In experiments on unstrained Cd (P63/mmc), the volume is 21.59 Å³/atom (diffraction). At the r²SCAN level, hcp Cd (P63/mmc) (-2.25% uniaxial strain along [11-20]) shows a volume of 22.5 Å³/atom.
When AlAs (F-43m) is measured, the volume is 22.67 Å³/atom (diffraction). According to CHGNet 0.3.0 (machine-learned potential), zinc-blende AlAs has a volume of 23.6 Å³/atom.
At the LDA level, Ba3P2 (P-3m1) shows a volume of 33.5 Å³/atom.
According to r2SCAN+rVV10, PtPbSbO6 (P312) has a density of states within about 0.2 eV of the Fermi level of 0.318 states/eV per atom.
According to r²SCAN, TiRh5 (Cmmm) (ε_[001] = +1%, uniaxial) has a lowest optical phonon at the zone centre (negative if imaginary) of 130.4 cm⁻¹.
According to PET-OMat-S (machine-learned potential), ZnScAsSe (R3m) has an elastic constant C44 of 8.52 GPa, a Poisson's ratio (Hill average) of 0.388, a longitudinal speed of sound in a polycrystal of 4.018 km/s, a transverse speed of sound in a polycrystal of 1.717 km/s and an elastic Debye temperature of 194.1 K.
Experimentally, CdTe (β, F-43m) has a band gap of 1.44 eV (300 K). According to RS-DDH, CdTe (Cmc21) has a theoretical band gap of 1.37 eV.
According to HSE06, SrMgCu2Ag2 (P-3m1) (cell parameters taken from SrMgCu2Zn2) has a theoretical band gap of 0.00 eV.